First-principles data

AsLaO₄ [I4₁/amd, tetragonal]
functional: MACE-MPA-0+D3(BJ) (machine-learned potential)
highest zone-center phonon frequency of the computed cell: 831.9 cm⁻¹

LaRuRhAs2 [I-4m2]
functional: PBEsol
basal-plane ρλ: 18.91 10⁻¹⁶ Ω m²
(ρλ)_c: 16.08 10⁻¹⁶ Ω m²
polycrystalline Poisson's ratio ν (Hill average): 0.310
longitudinal sound velocity vl (polycrystalline): 4.503 km s⁻¹
transverse acoustic velocity vT in polycrystalline form: 2.364 km s⁻¹
Debye temperature (elastic): 297.3 K

Al₂B₂BaO₇ [R32, rhombohedral]
functional: HSE06
calculated electronic band gap: 6.38 eV
measured: optical gap 6.19 eV

AgF₆GaRb [C2, monoclinic]
functional: r²SCAN
lowest optical phonon frequency at Γ (imaginary shown as negative): 37.15 cm⁻¹

Al₂Co [P-62m, hexagonal]
functional: PET-OMat-S (machine-learned potential)
lowest optical phonon frequency at Γ (imaginary shown as negative): 127.0 cm⁻¹

CdP₂Pb [I-42d, tetragonal]
functional: PET-OMat-S (machine-learned potential)
lowest optical phonon frequency at Γ (imaginary shown as negative): 44.32 cm⁻¹
lattice thermal conductivity at room temperature, averaged over x, y and z: 12.86 W/m·K
lattice thermal conductivity κ⊥ (normal to c) at room temperature: 12.59 W/m·K
phonon thermal conductivity along the c-axis at room temperature: 13.40 W/m·K
average κL at room temperature (isotopically pure): 13.12 W/m·K

SbTe₂ [C2/m, monoclinic], constrained to the AsTe₂ lattice
functional: HSE06
near-Fermi-level density of states (DOS, window half-width ≈ 0.2 eV): 0.364 states/eV per atom

PB3O6 [C2]
functional: r²SCAN
average electron effective mass: 1.50 m0

wolframite InO₄Ta, +1% uniaxial strain parallel to [010]
functional: HSE06+BSE
binding energy of the first direct exciton: 0.529 eV
lowest bright exciton energy: 5.024 eV
n_BSE(589 nm): 2.233

HfN₆Ti₂Zn₃ [C2/m, monoclinic]
functional: r²SCAN
remark: without LO-TO splitting
highest-frequency Γ mode without LO–TO splitting: 682 cm⁻¹

NNb₂Ta [Cmmm, orthorhombic]
functional: r2SCAN+rVV10
calculated electronic band gap: 0.00 eV

Au₉LiNi₂ [P-3m1, trigonal]
functional: HSE06
lowest optical phonon frequency at Γ (imaginary shown as negative): 40.27 cm⁻¹

Hg₄MgS₅ [R3m, rhombohedral]
functional: PBEsol
average volume per atom: 24.8 Å^3/atom

CaIn₂Mg [Fm-3m, cubic]
functional: PET-OMAD-S (machine-learned potential)
remark: without LO-TO splitting
highest-frequency Γ mode without LO–TO splitting: 184 cm⁻¹

AgCa₂Si [Fm-3m, cubic]
functional: TM
average volume per atom: 23.1 Å^3/atom

MgBi4O8 [P-1], -1% biaxial strain in the (001) plane
functional: PBEsol
remark: without LO-TO splitting
highest-frequency Γ mode without LO–TO splitting: 532 cm⁻¹

RhV [Cmmm, orthorhombic]
functional: LDA
lowest optical phonon frequency at Γ (imaginary shown as negative): 141.3 cm⁻¹

CdCsP [P4/nmm, tetragonal]
functional: r2SCANh
calculated electronic band gap: 1.18 eV

dehydroxylated pyrophyllite (Al2Si4O11) [P-1], +1.5% uniaxial strain along [010]
functional: SevenNet-l3i5+D3(BJ) (machine-learned potential)
lowest optical phonon frequency at Γ (imaginary shown as negative): 79.36 cm⁻¹

Ba2La4SO7 [R3m]
functional: r2SCAN+D4
remark: doubtful: it includes the strain energy of another functional's geometry
energy relative to the composition-weighted average of BaLa₂O₄ and BaLa₂S₄ in their Fd-3m forms: 22.48 meV per atom

TiIn3 [I4/mmm]
functional: LDA
formation energy per atom: -0.15 eV atom⁻¹

C₄Ti₂VW [Pmm2, orthorhombic]
functional: SevenNet-l3i5 (machine-learned potential)
lowest optical phonon frequency at Γ (imaginary shown as negative): 127.7 cm⁻¹

S₇Sn₃TeTi [P3m1, trigonal]
functional: r2SCAN+D3(BJ)
compression modulus: 35 GPa

InMgN₂Ti₄ [P-6m2, hexagonal]
functional: PET-MAD-S 1.6 (machine-learned potential)
average volume per atom: 14.5 Å^3/atom